crystal  space group  case  method  calculated band-gap energy [eV]  expt.
ZrSSe  R3m  -  LDA  0.00  ZrSSe (alloy, P-3m1): band gap 1.32 eV (optical absorption)
In5P3As2  I-4m2  -  PBE  0.00  In5P3As2 (alloy, F-43m): band gap 0.93 eV (film, 4 K, photoluminescence)
TeSe2  P1  -  PBEsol0  0.93  -
CaGa$_2$As$_2$(11$\bar{2}$0) slab  R$\bar{3}$m  8.1 Å film  PBEsol  0.23  -
AlGaO3  R3c  (11-20) surface, 9.8 Å film  PBEsol+D3(BJ)  2.22  AlGaO3 (alloy, R-3c): band gap 6.45 eV (film, XPS energy-loss onset)
GaBAsSb  R3m  -  PBEsol  0.57  -
NaHS  -  (100) film, about 11 Å thick (on the ordered crystal's own axes), with Ag for the outermost Na  LDA+SOC  1.52  -
ordered Hf$_{0.25}$Ti$_{0.75}$N(010) slab  C2/m  4.6 Å film  PBEsol  0.00  -
NbRuCoAl(110) slab  P4mm  8.7 Å film  r2SCAN  0.00  -
CuPt-ordered Ga$_{0.5}$Al$_{0.5}$As(11$\bar{2}$0) slab  -  16.1 Å film  PBEsol  0.85  -
ordered Ga$_{0.5}$Al$_{0.5}$N(100) slab  P$\bar{4}$m2  7.9 Å film  PBEsol  1.81  -
WMoSSe3  Pmn21  sheet, 1 layer  HSE06@PBE  2.09  -
ZnSiN2  R3m  (11-20) surface, 6.1 Å film  PBE  1.43  -
InGa$_2$As$_3$(100) slab  Imm2  6.1 Å film  PBE  0.24  -
ordered Cs$_{0.75}$Rb$_{0.25}$AsO$_2$  Pm  -  HSE06@PBE  5.16  -
SnSe2  I-42d  (110) surface, 8.9 Å film  HSE06@PBE  2.17  bulk SnSe2 (P-3m1): band gap 1.0 eV
Pb3S2Se  Imm2  -  PBE  0.48  -
FeTeS  Pmn2$_1$  -  HSE06  1.03  -
WTiIr2O8  Immm  -  PBEsol  0.00  -
Sc$_3$CoC$_4$(100) slab  Immm  3.4 Å film  PW91  0.00  bulk Sc3CoC4 (Immm): band gap 0 eV (a metal, no gap)
WSSe  R3m  2D form, 3 layers  LDA  0.51  WSSe (R3m): optical gap 1.84 eV (film, 1 layer, photoluminescence band centre)
GeBiSbTe4  R3m  sheet, 1 layer  rVV10  0.26  bulk GeBiSbTe4 (trigonal, R-3m): band gap 0.2 eV
zinc-blende GaP(110) slab  F$\bar{4}$3m  3.9 Å film  HSE06@PBE  2.55  bulk GaP (cubic, F-43m): band gap 2.26 eV (300 K)
ilmenite MgSnO$_3$(0001) slab  -  14.1 Å film  HSE06@PBE  4.59  MgSnO3 (phase not stated): optical gap 3.38 eV (film, direct allowed, spray-deposited from 1:1 Mg:Sn solution, annealed at 500 C, Tauc plot)
sinoite (Si$_2$N$_2$O)  -  (010) slab, 11.0 Å film  PBE  3.27  -
Sr$_2$InPO$_6$(110) slab  Fm$\bar{3}$m  8.2 Å film  HSE06@PBE  1.73  -
CrSb2  Pnnm  (010) surface, 10.1 Å film  LDA  0.00  bulk CrSb2 (marcasite/loellingite type, Pnnm): band gap 0.16 eV (300 to 550 K, thermal gap, from slope Eg/2kT, resistivity vs temperature)
Bi$_2$Te$_3$  R$\bar{3}$m  -  PBEsol+D3(BJ)  0.23  band gap 0.17 eV (rhombohedral tetradymite)
FeCo4  C2/m  -  PBE  0.00  -
wurtzite BP(10$\bar{1}$0) slab  -  5.5 Å film  PBE  1.02  bulk BP (adamantine, F-43m): band gap 2.0 eV (300 K)
Y2Se3  R-3m  -  LDA  1.45  -
chalcopyrite AgGaSe$_2$  I$\bar{4}$2d  -  HSE06@PBE  1.27  band gap 1.8 eV (chalcopyrite, 298 K)